Simulation summary

Task: estimate the HSE06+D3(BJ) result for Mo substituting for Nb in PdNb2S6 in C2/m (1 in 6).
Answer: density of states within about 0.4 eV of the Fermi level 0.130 states/eV per atom

Q: What does HSE06 give for S_Cl (1-fold site) in diaboleite (H4Pb2CuO4Cl2) (1 out of 4)?
A: The calculated widest gap near the Fermi level is 1.071 eV, the calculated gap between filled and empty levels is 1.071 eV, the net spin moment of the cell is 3 μB and the largest spin moment on one atom is 0.822 μB.

Task: estimate the OFR2 result for Ni2GeS4 in Fd-3m, no. 227.
Answer: density of states within about 0.4 eV of the Fermi level 0.707 states/eV per atom

Task: estimate the r2SCAN+rVV10 result for the (010) facet of Sr5Ca in Pmmn, no. 59 (film 12.5 angstroms in thickness).
Answer: surface energy 0.53 J/m2

Q: What does PBEsol give for Al_Co in FeCo2InN in P2/m, no. 10 (1 out of 12)?
A: The density of states within about 0.4 eV of the Fermi level is 0.999 states/eV per atom, the spin polarisation near the Fermi level is -22.20 %, the net spin moment of the cell is 14.6 μB and the largest spin moment on one atom is 1.564 μB.

Q: What does rVV10 give for a sheet of PdZrWSe6 in Cm (1 layer)?
A: The density of states within about 0.2 eV of the Fermi level is 0.294 states/eV per atom.

Task: estimate the HSE06 result for the (110) facet of Sr3Cu2In4 in C2/m, no. 12 (film 8.6 angstroms in thickness) (remark: doubtful: the cells may differ in a second way, such as a distortion that only some of them made, so their differences needn't come from the stated change).
Answer: density of states within about 0.2 eV of the Fermi level 0.611 states/eV per atom

Task: estimate the r2SCAN result for the (110) facet of ordered PdGe0.5Si0.5 in P4mm, no. 99 (film 14.5 angstroms in thickness).
Answer: density of states within about 0.2 eV of the Fermi level 0.228 states/eV per atom

Q: What does HSE06 give for Zn_Mg in MgIn2SnAs4 in I-42m, no. 121 (1 out of 4)?
A: The calculated widest gap near the Fermi level is 0.753 eV and the calculated gap between filled and empty levels is 0.753 eV.

Q: What does HSE06 give for the (100) facet of MgC2 in P42/mnm, no. 136 (film 15.7 angstroms in thickness)?
A: The calculated smallest direct gap is 3.810 eV.

Task: estimate the PBEsol result for Al substituting for Ge in Fe13Ge3 in Pm-3m (1 in 6).
Answer: substitution energy -0.21 eV

Task: estimate the WC result for Nb_Ti in Ti2RhPtGa2 in P-6m2, no. 187 (dopant: Nb, 25%).
Answer: density of states within about 0.4 eV of the Fermi level 0.588 states/eV per atom

Task: estimate the r2SCAN+rVV10 result for MnPd3 in P63/mmc, no. 194.
Answer: density of states within about 0.4 eV of the Fermi level 0.728 states/eV per atom, spin polarisation near the Fermi level -23.86 % and largest spin moment on one atom 4.282 μB
Experimentally, MnPd3 (I4/mmm) has an ordered moment of 4 μB (powder, for Mn, neutron diffraction).

Task: estimate the HSE06 result for P_Pd^0 in LaPd4P2 in P42/mnm, no. 136 (28-atom supercell, referenced to the pure elements) (remark: doubtful: it includes the strain energy of another functional's geometry).
Answer: formation energy 0.76 eV

Q: What does LDA give for Vac_Ge^0 (next to 1 Si and 3 Sn) in ordered Sn0.25Si0.25Ge0.5 in P3m1, no. 156 (32-atom supercell, referenced to the pure elements) (remark: doubtful: it includes the strain energy of another functional's geometry)?
A: The formation energy is 1.53 eV.

Task: estimate the rVV10 result for SnW3Se8 in P-3m1, no. 164.
Answer: volume 23.6 Å³/atom

Task: estimate the LDA result for Zr4N3 in R3m, no. 160.
Answer: density of states within about 0.4 eV of the Fermi level 0.467 states/eV per atom

Task: estimate the HSE06 result for the (101) facet of HfTa4Nb5 in P4/mmm, no. 123 (film 12.9 angstroms in thickness).
Answer: work function 3.69 eV

Q: What does LDA give for the (10-10) facet of ScMoO2 in R-3m, no. 166 (film 3.5 angstroms in thickness)?
A: The density of states within about 0.2 eV of the Fermi level is 0.690 states/eV per atom.

Q: What does PET-OMat-S (machine-learned potential) give for ordered Sn0.2Ge0.8S0.2Te0.1Se0.7 in Pm, no. 6?
A: The bulk modulus is 33 GPa.

Task: estimate the LDA result for the (100) facet of SmRu2Si2 in I4/mmm, no. 139 (film 4.2 angstroms in thickness).
Answer: magnetic moment 1.12 μB/atom

Task: estimate the N12 result for a two-dimensional (2D) nanosheet of NaH2I in P21/m, no. 11 (2 monolayers).
Answer: ionization potential 5.64 eV

Task: estimate the r2SCAN result for the (10-10) facet of ScPd2AgGa2 in P-3m1, no. 164 (film 7.6 angstroms in thickness).
Answer: work function 4.55 eV

Task: estimate the vdW-DF3-opt1 result for the (100) facet of YScIn2N4 in I-4m2, no. 119 (film 4.7 angstroms in thickness).
Answer: ionization potential 4.21 eV